| compound | space group | case | functional | remark | calculated Eg^dir [eV] | expt. |
|---|---|---|---|---|---|---|
| MgCu2SiSe3Te(010) surface | Cm, monoclinic | 16.3 Å film | HSE06 | - | 2.369 | - |
| GaAl3BAs5(11-20) surface | R3m, rhombohedral | 5.8 Å film | HSE06 | - | 0.457 | - |
| BiGaO3(010) surface | Pmc2_1, orthorhombic | 17.6 Å film | r2SCAN | - | 2.254 | - |
| KSrSb(10-10) surface | P6_3/mmc, hexagonal | 15.0 Å film | r2SCAN+D3(BJ)-ATM+SOC | doubtful: the gap is so narrow that the bands may be crossed or inverted | 0.099 | - |
| HfZrS4 | C2/m, monoclinic | - | HSE06+D3 | - | 1.890 | - |
| NbPo2H | R3m, rhombohedral | - | HISS | - | 1.803 | - |
| GaBNP | C2/m, monoclinic | nanosheet, 5 layers | HISS+SOC | - | 3.292 | - |
| Mg2CdS3 | Fdd2, orthorhombic | - | r2SCAN+SOC | - | 3.057 | - |
| LaTaN2O(010) surface | P2_1/m, monoclinic | 7.8 Å film | r2SCAN+D3(BJ)-ATM | - | 2.960 | bulk LaTaN2O (alloy, Imma): band gap 2.0 eV (optical measurement) |
| Ga3AlAs2Sb2(010) surface | Cm, monoclinic | 10.5 Å film | LDA | - | 0.483 | - |
| OsBiSe | P2_1/c, monoclinic | - | HSE06 | - | 1.504 | - |
| SnSiO4(010) surface | Cmmm, orthorhombic | 9.7 Å film | HSE06@PBE | - | 3.248 | - |
| Ge2SeTe(11-20) surface | R3m, rhombohedral | 4.1 Å film | HSE06 | - | 1.592 | - |
| Ga4SiO8(001) surface | C2/m, monoclinic | 15.1 Å film | HSE06 | - | 2.914 | - |
| InGaAsSb(010) surface | Cm, monoclinic | 8.6 Å film | PBEsol | - | 0.951 | - |
| V2MoO6(100) surface | P4_2/mnm, tetragonal | 4.7 Å film | r2SCAN | doubtful: the gap is so narrow that the bands may be crossed or inverted | 0.425 | - |